r2SCAN meta-GGA gives a lithium atom occupying a chromium lattice site in Fr$_{2}$CrSe$_{2}$ (Ibam, no. 72) (1 in every 6 substituted) an electronic DOS in a window of about ±0.4 eV centered on the Fermi energy of 0.355 states/eV per atom, a spin polarisation near the Fermi level of 100 %, a total magnetic moment per cell of 19 μ_B and a largest atomic spin magnetic moment of 3.689 μ_B.
r2SCAN+SOC gives Ca$_{2}$HfPt$_{7}$P$_{3}$ (I$\bar{4}$m2, no. 119) an electronic DOS in a window of about ±0.4 eV centered on the Fermi energy of 0.324 states/eV per atom.
r2SCAN meta-GGA gives a lead atom occupying an antimony lattice site in YPd$_{6}$Sb (P4/mmm, no. 123) (1 in every 4 substituted) an electronic DOS in a window of about ±0.4 eV centered on the Fermi energy of 0.390 states/eV per atom.
HISS gives CrN (I4/mmm, no. 139) an electronic DOS in a window of about ±0.4 eV centered on the Fermi energy of 0.000 states/eV per atom and a largest atomic spin magnetic moment of 2.585 μ_B. Measurements on CrN (orthorhombic antiferromagnetic, Pnma) find an ordered moment of 2.36 μB (for Cr, neutron diffraction).
DFT-LDA predicts that ordered In$_{0.625}$Ga$_{0.375}$ (Fmmm, no. 69) has an electronic DOS in a window of about ±0.4 eV centered on the Fermi energy of 0.435 states/eV per atom.
GGA-PBEsol predicts that RbUAuTe$_{3}$ (Cmcm, no. 63) has an electronic DOS in a window of about ±0.4 eV centered on the Fermi energy of 1.062 states/eV per atom, a spin polarisation near the Fermi level of 98.95 % and a largest atomic spin magnetic moment of 2.039 μ_B.
r2SCAN-L predicts that a silver atom occupying a copper lattice site (next to 10 Cu and 2 Ti) in TiCu$_{8}$ (I4/mmm, no. 139) (1 in every 24 substituted) has an electronic DOS in a window of about ±0.4 eV centered on the Fermi energy of 0.654 states/eV per atom.
SOGGA gives a germanium atom occupying an aluminum lattice site in Hf$_{2}$Cr$_{3}$Al (R$\bar{3}$m, no. 166) (1 in every 4 substituted) an electronic DOS in a window of about ±0.4 eV centered on the Fermi energy of 1.060 states/eV per atom.
MS1 predicts that Zr$_{5}$GaSn$_{2}$ (C2/c, no. 15) has an electronic DOS in a window of about ±0.4 eV centered on the Fermi energy of 0.915 states/eV per atom.
r2SCAN meta-GGA predicts that a neutral cobalt-on-platinum antisite in Fe$_{3}$Co$_{4}$Pt (I4/mmm, no. 139) (supercell size: 32 atoms) has an electronic DOS in a window of about ±0.4 eV centered on the Fermi energy of 0.556 states/eV per atom, a spin polarisation near the Fermi level of -54.16 %, a total magnetic moment per cell of 67.34 μ_B and a largest atomic spin magnetic moment of 3.152 μ_B.
HISS gives Y8AuGe5 (I-4) an electronic DOS in a window of about ±0.4 eV centered on the Fermi energy of 0.374 states/eV per atom.
HSE06 hybrid DFT gives a lead atom occupying an iridium lattice site in TaIrSi (Pnma, no. 62) (1 in every 8 substituted) an electronic DOS in a window of about ±0.4 eV centered on the Fermi energy of 0.299 states/eV per atom.
r2SCAN meta-GGA predicts that a neutral aluminum monovacancy (12-fold site) in TaNbCo$_{3}$Al$_{3}$ (P4mm, no. 99) (supercell size: 32 atoms) has an electronic DOS in a window of about ±0.4 eV centered on the Fermi energy of 0.650 states/eV per atom, a spin polarisation near the Fermi level of -4.14 %, a total magnetic moment per cell of 13.7 μ_B and a largest atomic spin magnetic moment of 1.528 μ_B.
GGA-PBEsol predicts that HfTi$_{3}$Cr$_{2}$Ir$_{2}$ (I4mm, no. 107) has an electronic DOS in a window of about ±0.4 eV centered on the Fermi energy of 0.772 states/eV per atom, a modulus of rigidity (Hill average) of 89.26 GPa, a Young's modulus (Voigt–Reuss–Hill average) of 234.5 GPa, a mixing enthalpy with respect to P4/mmm Hf$_{2}$CrIr and P4/mmm Ti$_{2}$CrIr of 27.28 meV per atom, a VRH Poisson's ratio of 0.314 and a v$_{L}$ (polycrystal) of 5.328 km/s.
rSCAN predicts that a neutral germanium interstitial in Si$_{3}$CGe$_{2}$ (P3m1, no. 156) (supercell size: 24 atoms) (remark: doubtful: the cells may differ in a second way, such as a distortion that only some of them made, so their differences needn't come from the stated change) has an electronic DOS in a window of about ±0.4 eV centered on the Fermi energy of 0.235 states/eV per atom.
BEEF-vdW predicts that a silver atom occupying a ruthenium lattice site (site 2 of 3) in Ru$_{5}$Rh$_{2}$Al$_{7}$ (P2/m, no. 10) (1 in every 10 substituted) has an electronic DOS in a window of about ±0.4 eV centered on the Fermi energy of 0.526 states/eV per atom.
GGA-PBEsol predicts that a neutral Zn vacancy in IrZnGa4 (I4/mcm) (24-atom cell) has an electronic DOS in a window of about ±0.4 eV centered on the Fermi energy of 0.421 states/eV per atom.
DFT-LDA gives a neutral aluminum monovacancy (8-fold site) in Sc$_{4}$MoAl$_{3}$ (I4/mmm, no. 139) (supercell size: 32 atoms) an electronic DOS in a window of about ±0.4 eV centered on the Fermi energy of 0.735 states/eV per atom.
GGA-PBEsol predicts that La$_{3}$Pt$_{4}$ZnCd$_{3}$ (Cm, no. 8) has an electronic DOS in a window of about ±0.4 eV centered on the Fermi energy of 0.537 states/eV per atom and a mixing enthalpy with respect to Immm La$_{3}$Pt$_{4}$Zn$_{4}$ and Immm La$_{3}$Pt$_{4}$Cd$_{4}$ of 3.424 meV per atom.
GGA-PBEsol predicts that a sodium atom occupying a hafnium lattice site in HfTiAsP (P$\bar{6}$m2, no. 187) (1 in every 8 substituted) has an electronic DOS in a window of about ±0.4 eV centered on the Fermi energy of 0.412 states/eV per atom.
DFT-LDA predicts that Al$_{5}$AsTe$_{4}$ (Immm, no. 71) has an electronic DOS in a window of about ±0.4 eV centered on the Fermi energy of 0.327 states/eV per atom.
BEEF-vdW gives CuPt$_{7}$Au (Imm2, no. 44) an electronic DOS in a window of about ±0.4 eV centered on the Fermi energy of 1.221 states/eV per atom.
LDA (VWN) predicts that W7Mo (R-3m) has an electronic DOS in a window of about ±0.4 eV centered on the Fermi energy of 0.575 states/eV per atom.
GGA-PBEsol gives a manganese atom occupying a titanium lattice site in TiF$_{3}$ (Pm$\bar{3}$m, no. 221) (1 in every 8 substituted) an electronic DOS in a window of about ±0.4 eV centered on the Fermi energy of 0.450 states/eV per atom, a spin polarisation near the Fermi level of 88.80 %, a total magnetic moment per cell of 11 μ_B and a largest atomic spin magnetic moment of 4.262 μ_B.